Simulation summary

CeCoIn5 in P4/mmm; revPBE; cell volume per atom 24 Å³/atom; vs lab value: volume = 22.80 Å³/atom (diffraction)
chalcopyrite AIS; AM05; cell volume per atom 24 Å³/atom; vs lab value: volume = 24.16 Å³/atom (diffraction)
lacunar spinel AlV4S8 in F-43m; OFR2; cell volume per atom 17 Å³/atom
NaCl-type tin monotelluride; PET-OMATPES (a learned potential that was trained on r2SCAN), at its own relaxed structure and not DFT's; cell volume per atom 32 Å³/atom; vs lab value: volume = 31.55 Å³/atom (diffraction)
cobalt(II) tantalate in P42/mnm; PBE; cell volume per atom 12 Å³/atom; vs lab value: volume = 11.43 Å³/atom (diffraction)
L12 ThRh3; SCAN; cell volume per atom 17 Å³/atom; vs lab value: volume = 18.17 Å³/atom (diffraction)
LuNi in Pnma; PBEsol; cell volume per atom 18 Å³/atom
inverse Heusler Fe2CoGa; HSE06; cell volume per atom 13 Å³/atom; vs lab value: Fe2CoGa (Fm-3m): volume = 11.99 Å³/atom (diffraction)
chromium carbonyl in Pnma; LDA; cell volume per atom 14 Å³/atom; vs lab value: volume = 15.90 Å³/atom (diffraction)
t-zirconium oxide; LDA; cell volume per atom 11 Å³/atom; vs lab value: volume = 11.16 Å³/atom (diffraction)
CsBi3Se5 in Pnma; rev-vdW-DF2; cell volume per atom 33 Å³/atom; vs lab value: volume = 32.86 Å³/atom (293 K, diffraction)
AgBiP2S6 in P-1; rVV10; cell volume per atom 23 Å³/atom; vs lab value: volume = 21.67 Å³/atom (293 K, diffraction)
YGG garnet; r2SCAN0; cell volume per atom 11 Å³/atom; vs lab value: volume = 11.55 Å³/atom (diffraction)
β-lead(IV) oxide in P42/mnm; PET-OMat (a learned potential that was trained on PBE), at its own relaxed structure and not DFT's; cell volume per atom 15 Å³/atom; vs lab value: volume = 13.88 Å³/atom (diffraction)
antifluorite disodium selenide; r2SCAN; cell volume per atom 26 Å³/atom; vs lab value: volume = 26.31 Å³/atom (diffraction)
hexagonal iron monogermanide in P6/mmm; LAK; cell volume per atom 16 Å³/atom; vs lab value: FeGe (P213): volume = 12.89 Å³/atom (diffraction)
trititanic acid in C2/m; LAK; cell volume per atom 12 Å³/atom; vs lab value: volume = 11.31 Å³/atom (300 K, diffraction)
perovskite BaZrS3 in Pnma; HSE06; cell volume per atom 25 Å³/atom
molybdenum in Im-3m; optB86b-vdW; cell volume per atom 16 Å³/atom; vs lab value: volume = 15.59 Å³/atom (diffraction)
NaCl-type potassium bromide; PBEsol; cell volume per atom 35 Å³/atom; vs lab value: volume = 35.69 Å³/atom (diffraction)
cerussite (PbCO3) in Pnma; PBEsol; cell volume per atom 13 Å³/atom; vs lab value: volume = 13.50 Å³/atom (diffraction)
zirconium triselenide in P21/m; revPBE; cell volume per atom 32 Å³/atom; vs lab value: volume = 23.89 Å³/atom (diffraction)
dinickel boride in I4/mcm; B3LYP; cell volume per atom 9 Å³/atom; vs lab value: volume = 8.82 Å³/atom (diffraction)
hexagonal Laves phase LaOs2; RPBE; cell volume per atom 20 Å³/atom; vs lab value: LaOs2 (Fd-3m): volume = 19.29 Å³/atom (diffraction)
GdPt2 in Fd-3m; LDA; cell volume per atom 18 Å³/atom; vs lab value: volume = 18.54 Å³/atom (diffraction)
pyrite-type osmium(IV) sulfide; r2SCAN; cell volume per atom 15 Å³/atom; vs lab value: volume = 14.79 Å³/atom (diffraction)
alpha-titanium in P63/mmc; r2SCANh; cell volume per atom 17 Å³/atom; vs lab value: volume = 17.66 Å³/atom (diffraction)
fluorite-type lanthanum dihydride in Fm-3m; revTPSS; cell volume per atom 15 Å³/atom; vs lab value: volume = 15.17 Å³/atom (diffraction)
CsYZnSe3 in Cmcm; vdW-DF-cx; cell volume per atom 29 Å³/atom; vs lab value: volume = 29.82 Å³/atom (153 K, diffraction)
γ-trisilicon tetranitride; optB86b-vdW; cell volume per atom 8 Å³/atom; vs lab value: Si3N4 (P63/m): volume = 10.42 Å³/atom (diffraction)
EuIn2As2 in P63/mmc; LDA; cell volume per atom 26 Å³/atom; vs lab value: volume = 27.42 Å³/atom (90 K, diffraction)
CuAu-type NbIr; HSE06; cell volume per atom 16 Å³/atom; vs lab value: volume = 15.65 Å³/atom (diffraction)